Simulation summary

With rVV10, we obtain for C16H12N8O2 (No. 2) a lowest zone-center optical phonon frequency (negative if imaginary) of 56.65 cm-1.
Calculations on KGdTe2 (No. 166) with PBEsol yield an a-axis lattice constant of 4.461 angstrom, a c-axis lattice parameter of 24.27 angstrom, a crystallographic density Dx of 5.377 g/cc and a mean NN distance of 3.188 angstrom. When it is measured, a = 4.497 Å (single crystal, single-crystal X-ray diffraction).
With rev-vdW-DF2, we obtain for ordered Si0.75Ge0.25S2 (No. 121) a cell volume per atom of 21.1 Å^3/atom.
Calculations on VNiGe (No. 129) with MS-PBEl yield a density of electronic states g(E) within roughly 0.2 eV on either side of the Fermi level of 0.966 states/eV per atom.
With PET-OMAD-S (machine-learned potential), we obtain for AgZn5 (No. 123) a bulk modulus B of 101 GPa.
Calculations on KMg4PAs2 (No. 123) (at 4 GPa) with r²SCAN (remark: doubtful) yield a CBM effective mass of 0.32 m₀.
Calculations on ZrTa2SiC4 (No. 160) with vdW-DF-cx yield a density of electronic states g(E) within roughly 0.2 eV on either side of the Fermi level of 0.206 states/eV per atom.
Calculations on RuCoIr6 (P4/mmm) with MACE-MPA-0 (machine-learned potential) yield a cell volume per atom of 14.0 Å^3/atom.
With r²SCAN, we obtain for Pt2Al3 (No. 164) (+2.4% uniaxial strain along [0001]) an avg. transverse strain εT of -0.618 %.
With MS-B86bl, we obtain for Al2IrCrO8 (No. 65) a calculated band gap Eg of 0.00 eV.
Calculations on Magnéli phase V9O17 (+1.5% biaxial strain in the (001) plane, other dimensions held) with PBEsol yield a net magnetization of 0.42 μ_B/atom.
Calculations on Al4V3C6 (No. 166) with PBEsol yield a density of electronic states g(E) within roughly 0.4 eV on either side of the Fermi level of 0.342 states/eV per atom.